Relaxed structures from a DFT study of Mn on Zn's site in ZnO (P63mc); neutral

They can include metastable forms, forms that only their symmetry keeps from distorting, and reference structures, such as a clean host or a free molecule. Many lattices were held, and may come from another functional.

A supercell with the defect (1 Mn, 36 O and 35 Zn atoms, net moment 5 μB), relaxed in r2SCAN:
72
Lattice="9.7223 0 0 4.8612 8.4198 0 0 0 10.4402" pbc="T T T"
Zn 3.253 1.873 0
Zn 6.475 1.873 0
Mn 9.724 1.874 0
Zn 8.101 4.689 0
Zn 11.351 4.689 0
Zn 6.49 7.479 0
Zn 12.961 7.478 0
O 3.236 1.868 1.981
O 6.48 1.868 1.982
O 9.719 1.869 2.04
O 4.858 4.676 1.978
O 8.101 4.675 1.982
O 11.338 4.675 1.982
O 6.479 7.484 1.981
O 9.72 7.483 1.977
O 12.96 7.484 1.981
Zn 1.624 0.929 2.629
Zn 4.857 0.932 2.607
Zn 8.09 0.928 2.629
Zn 3.238 3.74 2.607
Zn 6.478 3.74 2.607
Zn 9.719 3.748 2.629
Zn 4.858 6.546 2.607
Zn 8.1 6.547 2.607
Zn 11.338 6.547 2.607
O 1.627 0.935 4.606
O 4.864 0.936 4.586
O 8.101 0.935 4.606
O 3.245 3.745 4.587
O 6.483 3.745 4.587
O 9.725 3.748 4.606
O 4.864 6.549 4.587
O 8.106 6.551 4.586
O 11.344 6.551 4.586
Zn 3.25 1.877 5.218
Zn 6.48 1.877 5.218
Zn 9.726 1.873 5.222
Zn 4.865 4.68 5.221
Zn 8.1 4.683 5.218
Zn 11.352 4.683 5.218
Zn 6.485 7.481 5.218
Zn 9.726 7.487 5.218
Zn 12.967 7.48 5.218
O 3.244 1.874 7.196
O 6.473 1.874 7.196
O 9.719 1.869 7.208
O 4.858 4.676 7.201
O 8.093 4.679 7.196
O 11.346 4.679 7.196
O 6.478 7.475 7.196
O 9.72 7.483 7.198
O 12.961 7.475 7.196
Zn 1.626 0.927 7.812
Zn 4.857 0.932 7.83
Zn 8.088 0.927 7.812
Zn 3.238 3.74 7.83
Zn 6.477 3.74 7.83
Zn 9.719 3.751 7.812
Zn 4.858 6.545 7.83
Zn 8.099 6.547 7.83
Zn 11.338 6.547 7.83
O 1.668 0.911 9.788
O 4.863 0.936 9.808
O 8.058 0.911 9.788
O 3.243 3.744 9.812
O 6.484 3.744 9.812
O 9.725 3.797 9.788
O 4.864 6.551 9.812
O 8.106 6.552 9.808
O 11.343 6.551 9.808
Zn 4.865 4.68 10.438
Zn 9.726 7.487 10.435

A supercell with the defect (1 Mn, 96 O and 95 Zn atoms, net moment 5 μB), relaxed in r2SCAN:
192
Lattice="12.9631 0 0 6.4815 11.2264 0 0 0 15.6603" pbc="T T T"
Zn 3.258 1.871 -0.001
Zn 6.483 1.874 0.001
Zn 9.707 1.871 -0.001
Zn 4.863 4.679 -0.001
Zn 8.102 4.679 -0.001
Zn 11.336 4.692 -0.001
Zn 14.592 4.693 -0.001
Zn 6.482 7.484 -0.001
Zn 9.721 7.484 0.001
Zn 16.207 7.484 0.001
Zn 8.112 10.278 -0.001
Zn 17.816 10.279 -0.001
O 3.24 1.87 1.982
O 6.481 1.872 1.983
O 9.722 1.87 1.981
O 12.962 1.87 2.032
O 4.86 4.677 1.981
O 8.102 4.677 1.981
O 11.343 4.677 1.981
O 14.582 4.678 1.981
O 6.481 7.485 1.981
O 9.721 7.484 1.982
O 12.962 7.483 1.98
O 16.204 7.484 1.982
O 8.102 10.291 1.981
O 11.342 10.291 1.98
O 14.583 10.291 1.98
O 17.823 10.291 1.981
Zn 1.627 0.931 2.625
Zn 4.861 0.934 2.61
Zn 8.1 0.934 2.61
Zn 11.335 0.931 2.625
Zn 3.239 3.741 2.61
Zn 6.481 3.742 2.609
Zn 9.722 3.741 2.61
Zn 12.962 3.75 2.625
Zn 4.861 6.548 2.609
Zn 8.1 6.548 2.609
Zn 11.342 6.549 2.61
Zn 14.582 6.549 2.61
Zn 6.481 9.356 2.61
Zn 9.723 9.354 2.61
Zn 12.962 9.355 2.607
Zn 16.202 9.354 2.61
O 1.624 0.934 4.604
O 4.862 0.936 4.591
O 8.102 0.936 4.591
O 11.339 0.934 4.604
O 3.241 3.742 4.591
O 6.482 3.743 4.59
O 9.723 3.742 4.591
O 12.964 3.747 4.604
O 4.862 6.549 4.59
O 8.102 6.549 4.59
O 11.343 6.549 4.591
O 14.584 6.549 4.591
O 6.482 9.356 4.591
O 9.723 9.355 4.591
O 12.964 9.356 4.588
O 16.204 9.355 4.591
Zn 3.244 1.873 5.224
Zn 6.482 1.872 5.218
Zn 9.72 1.873 5.224
Zn 12.964 1.871 5.219
Zn 4.862 4.678 5.219
Zn 8.102 4.678 5.218
Zn 11.341 4.68 5.224
Zn 14.587 4.68 5.224
Zn 6.482 7.484 5.219
Zn 9.722 7.484 5.218
Zn 12.964 7.485 5.218
Zn 16.205 7.484 5.218
Zn 8.103 10.288 5.224
Zn 11.344 10.291 5.218
Zn 14.584 10.291 5.218
Zn 17.825 10.288 5.224
O 3.241 1.871 7.204
O 6.481 1.871 7.199
O 9.721 1.871 7.204
O 12.962 1.871 7.203
O 4.861 4.678 7.199
O 8.1 4.678 7.199
O 11.342 4.678 7.204
O 14.583 4.678 7.204
O 6.481 7.483 7.199
O 9.721 7.484 7.199
O 12.962 7.485 7.199
O 16.204 7.484 7.199
O 8.102 10.29 7.204
O 11.343 10.29 7.199
O 14.582 10.29 7.199
O 17.823 10.29 7.204
Zn 1.619 0.935 7.83
Zn 4.862 0.934 7.828
Zn 8.1 0.934 7.828
Zn 11.342 0.935 7.83
Zn 3.242 3.743 7.828
Zn 6.481 3.742 7.829
Zn 9.72 3.743 7.828
Zn 12.962 3.741 7.83
Zn 4.86 6.548 7.829
Zn 8.101 6.548 7.829
Zn 11.342 6.55 7.828
Zn 14.582 6.55 7.828
Zn 6.481 9.353 7.829
Zn 9.723 9.354 7.828
Zn 12.962 9.355 7.829
Zn 16.202 9.354 7.828
O 1.62 0.936 9.813
O 4.863 0.935 9.808
O 8.101 0.935 9.808
O 11.344 0.936 9.813
O 3.244 3.744 9.808
O 6.482 3.743 9.81
O 9.72 3.744 9.808
O 12.964 3.742 9.813
O 4.862 6.549 9.81
O 8.102 6.549 9.81
O 11.343 6.551 9.808
O 14.584 6.551 9.808
O 6.482 9.353 9.808
O 9.725 9.355 9.809
O 12.964 9.355 9.809
O 16.202 9.355 9.809
Zn 3.244 1.873 10.433
Zn 6.482 1.872 10.438
Zn 9.72 1.873 10.433
Zn 12.964 1.871 10.442
Zn 4.863 4.679 10.44
Zn 8.102 4.679 10.44
Zn 11.341 4.68 10.433
Zn 14.587 4.68 10.433
Zn 6.482 7.484 10.44
Zn 9.723 7.484 10.438
Zn 12.964 7.485 10.439
Zn 16.205 7.484 10.438
Zn 8.103 10.288 10.433
Zn 11.344 10.291 10.439
Zn 14.584 10.291 10.439
Zn 17.825 10.288 10.433
O 3.247 1.875 12.413
O 6.481 1.872 12.418
O 9.715 1.875 12.413
O 12.963 1.871 12.429
O 4.862 4.678 12.421
O 8.1 4.678 12.421
O 11.336 4.681 12.413
O 14.589 4.681 12.413
O 6.481 7.483 12.421
O 9.72 7.483 12.418
O 12.962 7.484 12.42
O 16.204 7.483 12.418
O 8.101 10.284 12.413
O 11.342 10.291 12.419
O 14.583 10.291 12.419
O 17.824 10.284 12.413
Zn 1.632 0.929 13.032
Zn 4.862 0.935 13.048
Zn 8.099 0.935 13.048
Zn 11.33 0.929 13.032
Zn 3.241 3.742 13.048
Zn 6.481 3.741 13.049
Zn 9.721 3.742 13.048
Zn 12.962 3.755 13.032
Zn 4.86 6.549 13.049
Zn 8.101 6.549 13.049
Zn 11.341 6.55 13.048
Zn 14.583 6.55 13.048
Zn 6.481 9.354 13.048
Zn 9.722 9.354 13.048
Zn 12.962 9.355 13.049
Zn 16.202 9.354 13.048
O 1.673 0.907 15.008
O 4.872 0.934 15.028
O 8.093 0.934 15.028
O 11.293 0.907 15.009
O 3.241 3.743 15.031
O 6.482 3.744 15.031
O 9.723 3.743 15.031
O 12.964 3.801 15.008
O 4.863 6.549 15.031
O 8.101 6.549 15.031
O 11.34 6.559 15.028
O 14.587 6.559 15.028
O 9.73 9.348 15.028
O 16.198 9.348 15.028
O 6.482 9.356 15.031
O 12.964 9.356 15.03
Mn 12.966 1.872 15.649
Zn 12.964 7.486 15.657
Zn 11.344 10.291 15.657
Zn 14.583 10.291 15.657

A supercell with the defect (1 Mn, 36 O and 35 Zn atoms, net moment 5 μB), relaxed in HSE06 with r2SCAN's correction to the forces for the k-mesh:
72
Lattice="9.7644 0 0 4.8822 8.4562 0 0 0 10.4873" pbc="T T T"
Zn 3.267 1.88 -0.001
Zn 6.5 1.88 -0.001
Zn 8.135 4.71 -0.001
Zn 11.398 4.709 -0.001
Zn 6.518 7.51 -0.001
Zn 13.015 7.509 -0.001
O 3.252 1.877 1.991
O 6.509 1.877 1.991
O 9.763 1.879 2.05
O 4.881 4.697 1.987
O 8.137 4.696 1.991
O 11.389 4.696 1.991
O 6.508 7.517 1.991
O 9.763 7.515 1.986
O 13.017 7.517 1.991
Zn 1.632 0.934 2.64
Zn 4.879 0.936 2.618
Zn 8.128 0.934 2.64
Zn 3.253 3.757 2.618
Zn 6.507 3.757 2.618
Zn 9.762 3.765 2.641
Zn 4.88 6.575 2.618
Zn 8.135 6.576 2.618
Zn 11.388 6.576 2.618
O 1.633 0.94 4.628
O 4.884 0.94 4.607
O 8.136 0.94 4.628
O 3.259 3.761 4.608
O 6.51 3.761 4.608
O 9.767 3.764 4.628
O 4.884 6.577 4.608
O 8.14 6.579 4.607
O 11.393 6.579 4.607
Zn 3.263 1.885 5.241
Zn 6.507 1.885 5.241
Zn 9.768 1.882 5.247
Zn 4.885 4.7 5.244
Zn 8.135 4.703 5.241
Zn 11.4 4.703 5.241
Zn 6.512 7.513 5.241
Zn 9.767 7.519 5.241
Zn 13.022 7.513 5.241
O 3.258 1.882 7.229
O 6.501 1.882 7.228
O 9.762 1.878 7.244
O 4.88 4.696 7.234
O 8.128 4.699 7.229
O 11.396 4.699 7.229
O 6.506 7.508 7.229
O 9.762 7.515 7.231
O 13.017 7.508 7.228
Zn 1.635 0.931 7.849
Zn 8.123 0.931 7.848
Zn 9.762 3.768 7.849
Zn 4.879 0.936 7.864
Zn 3.252 3.756 7.866
Zn 6.506 3.756 7.865
Zn 4.879 6.574 7.865
Zn 8.134 6.575 7.864
Zn 11.388 6.575 7.864
O 1.675 0.914 9.834
O 8.091 0.913 9.832
O 9.766 3.813 9.834
O 4.883 0.939 9.852
O 3.256 3.759 9.857
O 6.512 3.759 9.857
O 4.884 6.579 9.857
O 8.14 6.579 9.852
O 11.391 6.579 9.852
Mn 9.764 1.88 10.484
Zn 4.885 4.7 10.484
Zn 9.767 7.519 10.481

A supercell with the defect (1 Mn, 36 O and 35 Zn atoms, net moment 5 μB), relaxed in PBEsol with r2SCAN's correction to the forces for the k-mesh:
72
Lattice="9.708 0 0 4.854 8.4074 0 0 0 10.449" pbc="T T T"
Zn 3.248 1.873 0.002
Zn 6.468 1.873 0.002
Mn 9.716 1.869 0.006
Zn 4.858 4.675 0
Zn 8.091 4.679 0
Zn 11.332 4.678 0.001
Zn 6.48 7.47 0.002
Zn 12.944 7.471 0.002
O 3.231 1.865 1.981
O 6.47 1.865 1.981
O 9.704 1.863 2.023
O 4.851 4.669 1.978
O 8.089 4.666 1.98
O 11.321 4.667 1.98
O 6.469 7.472 1.98
O 9.705 7.471 1.978
O 12.94 7.472 1.98
Zn 1.621 0.926 2.63
Zn 4.85 0.93 2.612
Zn 8.077 0.926 2.629
Zn 3.232 3.734 2.612
Zn 6.467 3.734 2.612
Zn 9.704 3.739 2.628
Zn 4.85 6.536 2.612
Zn 8.087 6.535 2.61
Zn 11.32 6.535 2.611
O 1.624 0.935 4.605
O 4.857 0.936 4.589
O 8.09 0.935 4.604
O 3.24 3.74 4.589
O 6.474 3.74 4.589
O 9.711 3.742 4.603
O 4.857 6.541 4.59
O 8.094 6.542 4.588
O 11.328 6.542 4.589
Zn 3.244 1.874 5.226
Zn 6.472 1.874 5.226
Zn 9.712 1.871 5.226
Zn 4.858 4.675 5.226
Zn 8.09 4.676 5.224
Zn 11.334 4.676 5.225
Zn 6.476 7.471 5.225
Zn 9.712 7.476 5.224
Zn 12.948 7.472 5.226
O 3.237 1.87 7.202
O 6.464 1.87 7.202
O 9.705 1.866 7.208
O 4.851 4.669 7.205
O 8.082 4.671 7.201
O 11.328 4.671 7.201
O 6.468 7.466 7.202
O 9.705 7.471 7.202
O 12.941 7.467 7.203
Zn 1.621 0.928 7.823
Zn 4.85 0.93 7.839
Zn 8.078 0.928 7.825
Zn 3.233 3.734 7.838
Zn 6.467 3.734 7.838
Zn 9.704 3.741 7.822
Zn 4.85 6.536 7.838
Zn 8.087 6.536 7.839
Zn 11.321 6.536 7.839
O 1.653 0.921 9.801
O 4.857 0.936 9.816
O 8.061 0.921 9.802
O 3.239 3.74 9.818
O 6.474 3.74 9.818
O 9.711 3.771 9.798
O 4.857 6.543 9.818
O 8.094 6.542 9.816
O 11.328 6.541 9.816
Zn 9.712 7.476 10.447
